Calculated properties

When an In-on-Ge substitution (In_{Ge}) in kesterite Ag2ZnGeS4 (1/4 substitution) is calculated with LDA (remark: doubtful), the M_tot per cell is 0.340 Bohr magnetons and the highest spin magnetic moment among all atomic sites is 0.021 Bohr magnetons.

We ran PBEsol on HFeSe2 (space group Pnma, #62) and found that its calculated bandgap is 0.00 eV.

When NaBi(101) (space group P4/mmm, #123) (thickness t = 16.9 Å) is calculated with LDA+SOC, the calculated bandgap is 0.00 eV. When bulk NaBi (L1_0, P4/mmm) is measured, the band gap is 0 eV (a metal, no gap).

We ran PBE+D3(BJ) on WS2 (space group Cm) (remark: doubtful) and found that its low-frequency dielectric constant is 11.8.

We ran r²SCAN on a Zn-on-Al substitution (Zn_{Al}) in Ga5AlP6 (space group P3m1, #156) (1/4 substitution) and found that its calculated widest band gap in the vicinity of the Fermi level is 1.654 eV and its calculated gap between the highest occupied and lowest unoccupied levels is 0.000 eV.

We ran PBE on Sn2GeSi2CN8 (space group Pm, #6) and found that its ρ is 4.807 g/cm³, its average nearest-neighbor distance is 1.723 Å, its a-axis lattice constant is 7.955 Å, its cell parameter along the b axis is 3.073 Å, its cell parameter along the c axis is 7.965 Å and its lattice parameter β (conventional cell) is 119.6 °.

We ran GLLB-SC on hexagonal CdS(10-10) (thickness t = 3.6 Å) and found that its calculated smallest direct gap is 3.648 eV. As measured, bulk CdS (P63mc) has a band gap of 2.42 eV (bulk).

When neutral Se on the Te site (Se_{Te}) in Pt3TeSe5 (space group P3m1, #156) (36-atom host supercell) is calculated with r2SCAN+D3(BJ) (remark: doubtful), the electronic density of states near the Fermi level (within about 0.4 eV) is 0.215 states/eV per atom.

When SrCaTi2O6(100) (space group I-42m, #121) (thickness t = 10.9 Å) is calculated with PBE, the average nearest-neighbor distance is 1.987 Å, the extent of the slab's atomic coordinates along the surface normal is 10.16 Å and the shortest interatomic distance d_min is 1.770 Å.

We ran PBE+D3 on a neutral Cu monovacancy (V_{Cu}) in La2AgCuSb4 (space group P-4m2, #115) (32-atom host supercell) and found that its electronic density of states near the Fermi level (within about 0.4 eV) is 0.330 states/eV per atom.

We ran WC on Mg4In8SbAs3 (space group Cm, #8) and found that its cell volume per atom is 25.2 Å³ per atom.

We ran PBE0@PBE on the (110) surface of Si2N2O (space group Cmc21) (14.1 Å film) and found that its E_vac − E_CBM is 2.08 eV.

We ran MACE-MPA-0 (machine-learned potential) on CaO and found that its cell volume per atom is 14.1 Å³ per atom. In the lab, CaO (Fm-3m) shows a volume of 13.97 Å³/atom (293 K, diffraction).

When Hf5Zr3C2N6 (space group Pm, #6) is calculated with LDA (remark: doubtful: it includes the strain energy of another functional's geometry), the mixing energy relative to Hf4CN3 and Zr4CN3 in the R-3m structure is 5.218 meV/atom.

When hcp Ag(0001) (thickness t = 4.8 Å) is calculated with PW91, the specific surface energy is 0.87 J m⁻². When Ag (Fm-3m) is measured, the mean surface energy is 1.1 J/m² (solid-vapour, at the melting point).

We ran PBEsol on MnP-type PtGe(100) (thickness t = 8.6 Å) and found that its specific surface energy is 1.57 J m⁻².